When Cd₂BiAsS₆ (space group No. 163) is calculated with PET-MAD-S 1.6 (machine-learned potential), the bulk modulus B_0 is 45 GPa.
We ran DFT-PBEsol on TiVGe2Si2 (space group F222) (+3.38% shear strain between [001] and [100]) and found that its DOS near E_F (about ±0.2 eV) is 0.355 states/eV per atom, its energy difference ΔE with respect to the unstrained lattice is 5.838 meV per atom and its τ is 3.899 GPa.
When low quartz (SiO₂) (+2.25% equibiaxial strain in (0001)) is calculated with mBJ, the theoretical direct band gap is 8.576 eV. In experiments on unstrained SiO2 (P42/mnm), the optical gap is 8.75 eV (single crystal, 290 K, optical absorption threshold).
We ran DFT-PBEsol on PtPdAuCd (space group No. 10) (+3% equibiaxial strain in (001)) and found that its length of lattice vector a is 4.987 Å, its cell length b is 2.975 Å, its unit-cell edge length c is 4.789 Å, its ρ is 15.18 g/cm3, its mean NN distance is 2.808 Å and its minimum distance from Au to its nearest neighbors is 2.808 Å.
We ran DFT (r2SCAN) on GaN and found that its volume per atom is 11.7 Å3/atom. Experimentally, it has a volume of 11.52 Å³/atom (diffraction).
We ran PBE+rVV10L on AuInAsCl (space group No. 156) (remark: doubtful: it includes the strain energy of another functional's geometry) and found that its formation energy is -0.16 eV/atom.
We ran DFT (LDA) on ordered Ga₀.₅Al₀.₅Sb (space group No. 160) and found that its bulk modulus B_0 is 56 GPa.
We ran RPBE on Zr₂Ta₃C₅ (space group No. 166) and found that its theoretical bandgap is 0.00 eV.
When HfTaCN (space group R3m) is calculated with DFT (r2SCAN) (remark: doubtful: it includes the strain energy of another functional's geometry), the formation energy is -1.30 eV/atom.
We ran SCAN on a free-standing 2D crystal of Si and found that its average in-plane Young's modulus Y_2D is 78.01 N/m.
When Ga₂Al₂NAs₃ (space group No. 160) is calculated with DFT-PBE, the volume per atom is 20.6 Å3/atom.
When hexagonal BaTiO₃ is calculated with DFT-PBE, the length of lattice vector a is 5.775 Å, the unit-cell edge length c is 14.07 Å, the ρ is 5.718 g/cm3, the mean NN distance is 2.159 Å, the minimum distance from O to its nearest neighbors is 1.972 Å and the longest O–X distance (X = first-shell neighbor) is 2.011 Å. Experiment gives it a = 5.735, c = 14.05 Å (hexagonal) and a density of 5.806 g/cm³ (hexagonal).